## Y3Ni3Ga8 (Immm), (001) surface, no spin
r2SCAN results
specific surface energy: 1.26 J/m^2

## BaRu2O6 (P-31m)
r2SCAN results
largest site-resolved magnetic moment: 1.39 μ_B
saturation magnetisation μ_0M_s: 0.00 T
min(E_non-FM) − EFM: -249 meV per magnetic atom

## Mn2Fe3Al (151) (No. 65)
r2SCAN results
work function Φ: 4.32 eV

## Cd5SeS4 (R3m)
HSE06, with r2SCAN's spin-orbit correction results
calculated absorber band gap in the cell: 1.66 eV

## LiAuS (No. 70)
HSE06 results
calculated smallest direct gap: 2.23 eV

## YZrFe4 (111) (No. 216)
r2SCAN results
specific surface energy: 1.88 J/m^2

## TiGeSi (No. 63)
r2SCAN results
modulus of elasticity in shear: 94.7 GPa
Young's modulus E: 227 GPa

## YAgTe2 (No. 113)
HSE06 results
calculated band gap: 1.47 eV

## KAg2Cl3 (No. 71)
r2SCAN+rVV10 results
net magnetic moment μ: 0.00 μB/atom

## MnFeAl (No. 129)
r2SCAN results
net magnetic moment μ: 0.00 μB/atom

## MgAu2In2 (No. 59)
ab initio molecular dynamics (r2SCAN, at a learned potential's melting point) results
remark: with its light atoms made heavier
average atomic diffusion coefficient in the melt at the calculated melting point (AIMD): 0.8 10⁻⁵ cm²/s

## Ti4VBi2 (I4/mcm)
r2SCAN results
modulus of elasticity in shear: 42 GPa
Young's modulus E: 106 GPa

## La2Cu6P5 (No. 139)
r2SCAN results
modulus of elasticity in shear: 43 GPa
Young's modulus E: 113 GPa

## Sc2Se2S (No. 70)
HSE06 results
calculated band gap: 1.47 eV

## CaCN2 (R-3m)
the RPA on formation and cohesion (on r2SCAN's orbitals) results
atomisation energy per atom within the random phase approximation (RPA): 5.46 eV per atom
ACFDT-RPA formation energy: -0.91 eV per atom
experimental value: formation enthalpy = -351 kJ/mol (powder, 298 K, quoted from Barin's thermochemical tables)

## Ba2Cu2O5 (No. 33)
r2SCAN+U+rVV10 results
modulus of elasticity in shear: 19 GPa
Young's modulus E: 49 GPa

## TiAl2Si (112) (No. 139)
r2SCAN results
specific surface energy: 1.27 J/m^2

## Ca2ScTaO6 (No. 14)
r2SCAN results
ΔHf: -3.50 eV per atom

## VO2(B) (No. 12)
r2SCAN results
bulk modulus B0: 172 GPa
experimental value: VO2 (C2/m): bulk modulus = 129.1 GPa (nanostructure, X-ray diffraction in a diamond anvil cell)

## CdGa2SnAs4 (No. 121)
r2SCAN results
calculated density: 5.47 g/cm3
decomposition energy (negative if stable): 25 meV per atom
energy of cohesion: 2.99 eV per atom

## BaY2F8 (110) (No. 23)
r2SCAN results
remark: perhaps lowered by a distortion
specific surface energy: 0.50 J/m^2

## SF6 (31-1) (No. 12)
r2SCAN+rVV10 results
specific surface energy: 0.12 J/m^2

## Zn4MnTe4Se (No. 82)
r2SCAN+rVV10 results
calculated density: 5.48 g/cm3
decomposition energy (negative if stable): 38 meV per atom
energy of cohesion: 2.87 eV per atom

## Ca2CdAs2 (No. 36)
AMSET (on r2SCAN's bands) results
electron mobility (μe) of the cell's absorber: 70.5 cm2/V·s
hole mobility in the cell: 82.4 cm2/V·s

## TiVO3 (No. 161)
r2SCAN results
net magnetic moment μ: 0.00 μB/atom

## (CH6N3)(C3H2O5N5)·H2O (P-1)
HSE06 results
calculated smallest direct gap: 2.91 eV

## Heusler Co2TiGe
r2SCAN results
calculated density: 8.10 g/cm3
decomposition energy (negative if stable): -50 meV per atom
energy of cohesion: 5.01 eV per atom
D(EF): 0.20 per eV per atom

## TaPt3 (Pmmn), (001) surface
r2SCAN results
specific surface energy: 1.95 J/m^2

## LiNb2O5 (P1)
r2SCAN results
net magnetic moment μ: 0.00 μB/atom

## V5P2N (No. 55)
r2SCAN results
mean atomic volume: 11.4 A^3/atom

## Mg2ZnO3 (Immm)
r2SCAN results
mean atomic volume: 9.4 A^3/atom

## layered LiRhO2 (No. 166)
r2SCAN results
modulus of elasticity in shear: 57 GPa
Young's modulus E: 151 GPa